Computed values

DFT (PBEsol) predicts that RbCrS2O8 [P-3, #147] (sheared by +1.2% between the [0001] and [1-100] axes) has a max. atomic spin moment m_s of 2.766 μB, a strain energy of 0.135 meV per atom and a σ_shear of 0.266 GPa.
TM predicts that CaZnOTe [P63mc, #186] has a mean atomic volume of 21 Å³ per atom.
r2SCAN meta-GGA gives MnAu3 [Pm-3m, #221] (remark: not the ground state) a K_0 of 138 GPa.
r2SCAN meta-GGA gives BaPb2Hf3O9 [Cmmm, #65] (remark: doubtful) a hole conductivity effective mass (directional harmonic mean) of 1.698 m0.
MACE-MPA-0 (machine-learned potential) predicts that Y3As2Bi [P-3m1, #164] (P3m1 atomic arrangement with 17% mixed pairs) has a mean atomic volume of 27 Å³ per atom.
r2SCAN50 gives Li2ZnTi3O8 [P213, #198] (-0.8% (001) biaxial strain) a computed E_g^dir of 8.446 eV.
r2SCAN+rVV10 gives BaRhO6I [P312] (at 15 GPa) an effective mass of electrons of 1.21 m0.
r2SCAN meta-GGA gives Ta3WB3 [R3m, #160] (+0.75% strain applied along the [0001] axis) a N(E) within ~0.2 eV of E_F of 0.388 states/eV per atom, a strain energy of 0.607 meV per atom and a σ_uniaxial (tensile > 0) of 2.196 GPa.
PBEsol+DMFT predicts that RbCr5S8 [C2/m, #12] (+0.5% (001) biaxial strain) has a largest paramagnetic-state d-shell local moment at long times of 3.073 μB and a largest instantaneous d-shell magnetic moment of 3.292 μB.
rev-vdW-DF2 gives Zn4Pd6SnPb [C2/m, #12] a N(E) within ~0.4 eV of E_F of 0.398 states/eV per atom.
DFT (PBEsol) predicts that SZO [Pnma, #62] (uniaxially strained by +2.4% along [100], zero transverse strain) has a computed band-gap energy of 3.7 eV.
OFR2 predicts that Ba3CaRu2O9 [P-3m1, #164] has a formation energy per atom of -2.2 eV per atom.
r2SCANh gives In4PAsSb2 [Aem2, #39] (at p = 1 GPa) a computed E_g^dir of 0.595 eV.
rev-vdW-DF2 gives SiSSe [Pmm2, #25] (remark: doubtful: it relaxed to a cell whose proportions differ from the given one's by over 8%) a Voigt–Reuss–Hill shear modulus of 14.91 GPa, an E_Hill of 38.65 GPa and a Poisson's ratio ν_H in the Hill approximation of 0.296.
DFT (PBEsol) predicts that Mn5CoZn4 [P4/mmm, #123] (remark: without LO-TO splitting) has a top zone-centre optical mode of 276 cm⁻¹.
TASK predicts that USbSe [P4/nmm] has a magnetic moment per atom of 0.9 μ_B/atom. Experiment gives it a saturation moment per atom of 0.56 μB (5 K, spontaneous moment from easy-axis magnetisation).
PET-OMat-S (machine-learned potential) predicts that Sr3Ag2Zn2P4 [P-3m1] (-2.4% biaxial strain in the (10-10) plane) has a mean atomic volume of 22 Å³ per atom.
PBEsol+SOC predicts that CaTaO2 [C2/m, #12] has a N(E) within ~0.4 eV of E_F of 0.274 states/eV per atom.
DFT (PBEsol) predicts that Ag5HCl4 [I4/mmm, #139] has a mean atomic volume of 19 Å³ per atom.
DFT (PBEsol) gives Rb2CsNbO4 [I-42m] (+4.5% shear strain between [001] and [100]) an effective mass of electrons of 0.52 m0.
OFR2 gives Co4Ni3Pd [P2/m, #10] a computed band-gap energy of 0.0 eV.
r2SCAN meta-GGA gives Ga4P3As [R3m] a lowest q = 0 optical phonon frequency ν_opt (minus sign if imaginary) of 60.47 cm⁻¹, an average ε_∞ of 9.803 and an orientationally averaged refractive index in the long-wavelength limit of 3.131.
vdW-DF3-opt2 gives C13H10N4O5 [C2, #5] (+3% (010) biaxial strain) a computed band-gap energy of 1.9 eV.
PET-OMat-S (machine-learned potential) predicts that Ni2Ag2In5Bi [P3m1, #156] has a lowest q = 0 optical phonon frequency ν_opt (minus sign if imaginary) of 34.95 cm⁻¹.
DFT (PBEsol) predicts that B1 rubidium fluoride (uniaxially strained by +2% along [001], zero transverse strain) has a lowest q = 0 optical phonon frequency ν_opt (minus sign if imaginary) of 122.8 cm⁻¹, an average ε_∞ of 2.125, an orientationally averaged refractive index in the long-wavelength limit of 1.458 and a birefringence Δn (n_e − n_o) of -0.004. In experiments on unstrained RbF (Fm-3m), the electronic permittivity is 1.96 and the refractive index is 1.346 (at 10000 nm).
r2SCAN meta-GGA predicts that Al2Ge2O7 [P43212, #96] has a computed E_g^dir of 4.101 eV.
DFT (PBEsol) gives Fe4Co3Ni [I4/mmm, #139] a N(E) within ~0.2 eV of E_F of 1.067 states/eV per atom, a spin polarisation of the electronic states near the Fermi level of -74.13 % and a max. atomic spin moment m_s of 2.681 μB.
HSE06 hybrid DFT predicts that Pb4GeS5 [I4, #79] (-1.6% (001) biaxial strain) has a computed E_g^dir of 1.003 eV and an optical transition energy (median) of 3.437 eV.
HSE06 hybrid DFT predicts that UPd2Si2 [I4/mmm, #139] (+3.6% (001) biaxial strain) (remark: doubtful: the cells may be in different spin or electronic states, so their differences needn't come from the stated change) has a N(E) within ~0.4 eV of E_F of 0.361 states/eV per atom.
DFT (PBEsol) predicts that Nb5Ge3 [I4/mcm, #140] (+0.5% (100) biaxial strain) has a mean atomic volume of 17 Å³ per atom.
PET-MAD-S 1.6 (machine-learned potential) predicts that Ca2OS [I-42d, #122] (remark: without LO-TO splitting) has a top zone-centre optical mode of 426 cm⁻¹.
SCAN+rVV10 gives TmNiGe [P63/mmc, #194] (at the lattice parameters of TmAuGe) a magnetic moment per atom of 0.6 μ_B/atom.